First-principles data

Fe6CoNiB8 (C2) by MACE-MPA-0 (machine-learned potential) → formation enthalpy -0.34 eV per atom
PbZnO2 (P21/m), (010) surface, thickness t = 16.5 Å by DFT-PBEsol (remark: doubtful: the cells may differ in a second way, such as a distortion that only some of them made, so their differences needn't come from the stated change) → ionization energy 4.87 eV
Ge4Si (C2/m) by PET-OMat-S (machine-learned potential) → formation enthalpy 0.01 eV per atom
NiAsP (Pca21), (010) surface, thickness t = 11.1 Å by DFT-r2SCAN (remark: doubtful) → density of electronic states g(E) within roughly 0.2 eV on either side of the Fermi level 0.102 states/eV per atom
monoclinic Ga2S3 (Cc) by DFT-PBE → cell length a 11.44 Å, lattice constant b 6.550 Å, unit-cell edge length c 7.126 Å, mass density 3.423 g/cm3, average nearest-neighbor distance ⟨dNN⟩ 2.271 Å, angle β between the conventional lattice vectors a and c 121.1 °; vs experiment: a = 11.117 Å (monoclinic ordered metal-deficient zinc blende, Cc setting, powder XRD, on the paper's own axes), density = 3.65 g/cm³ (298 K)
Ti3MoAl8 (Amm2), neutral Ti vacancy (site 3 of 3), 36 atoms/cell by DFT (LDA) → density of electronic states g(E) within roughly 0.4 eV on either side of the Fermi level 0.523 states/eV per atom
AgPb (Pm-3m), (110) surface, thickness t = 15.5 Å by DFT-r2SCAN → work function 4.07 eV
NbMo3S5Se3 (P3m1) by DFT (LDA) → density of electronic states g(E) within roughly 0.4 eV on either side of the Fermi level 0.199 states/eV per atom
boron nitride (P-6m2), freestanding sheet, 3 ML by DFT-HSE06 → electron affinity (EA) 0.83 eV; vs experiment: BN (cubic, F-43m): electron affinity = -0.3 eV
AuSn4, (001)-oriented slab, approx. thickness 10 Å, Pb instead of the outermost Sn by DFT-r2SCAN → work function 3.99 eV
thallium indium disulfide-III by PET-OMAD-S (machine-learned potential) → formation enthalpy -0.55 eV per atom
HfZrTi4N6 (C2/m), (100) surface, thickness t = 4.6 Å by DFT-r2SCAN → density of electronic states g(E) within roughly 0.2 eV on either side of the Fermi level 0.460 states/eV per atom
In5P4As (R3m), S substituting for P (site 1 of 4), 1 in 16 by DFT-PBEsol → computed gap between the highest occupied and lowest unoccupied levels 0.000 eV
HfPdBi (I4mm), (110) surface, 11.9 Å film by rev-vdW-DF2 → computed band-gap energy 0.00 eV
Si3CGe2 (Imm2), (100) surface, thickness t = 9.0 Å by DFT-PBE (remark: doubtful: it includes the strain energy of another functional's geometry) → surface formation energy 0.94 J m-2
Na3Ag2Cl5 (Immm) by revPBE → computed widest band gap in the vicinity of the Fermi level 2.111 eV, computed gap between the highest occupied and lowest unoccupied levels 2.111 eV
La3Mg, (111) film, about 9 Å thick by DFT (LDA) → density of electronic states g(E) within roughly 0.2 eV on either side of the Fermi level 1.349 states/eV per atom
Ga2NAs (R3m), Sb-for-As substitution, sublattice concentration 1/7 by DFT (LDA) → density of electronic states g(E) within roughly 0.4 eV on either side of the Fermi level 0.171 states/eV per atom
Cs2SnI3Cl3 (Fmm2) by DFT-PBE → nearest-neighbor distance averaged over Cl atoms 2.501 Å
ordered Si0.75Ge0.25C (P-43m) by DFT-PBEsol → polycrystalline longitudinal sound velocity 10.62 km s⁻¹, aggregate shear-wave velocity VS 6.666 km s⁻¹, Debye temperature (elastic) 991.2 K
rock-salt sodium hydride, (001) surface, thickness t = 7.2 Å by rSCAN (remark: doubtful: it includes the strain energy of another functional's geometry) → surface formation energy 0.25 J m-2
TiPtSe3Te (Pm) by optB88-vdW → density of electronic states g(E) within roughly 0.2 eV on either side of the Fermi level 0.175 states/eV per atom
wurtzite zinc selenide (P63mc), (10-10) surface, thickness t = 10.3 Å by PET-MAD-S 1.6 (machine-learned potential) → surface formation energy 0.39 J m-2; vs experiment: ZnSe (F-43m): surface energy = 0.6 J/m² ((110) face, fracture energy, fracture experiments)
cadmium selenide (Fm-3m), (001) surface, thickness t = 8.5 Å by DFT-PBEsol → average nearest-neighbor distance ⟨dNN⟩ 2.764 Å, slab thickness between the outermost nuclei 5.707 Å, minimum nearest-neighbour distance 2.715 Å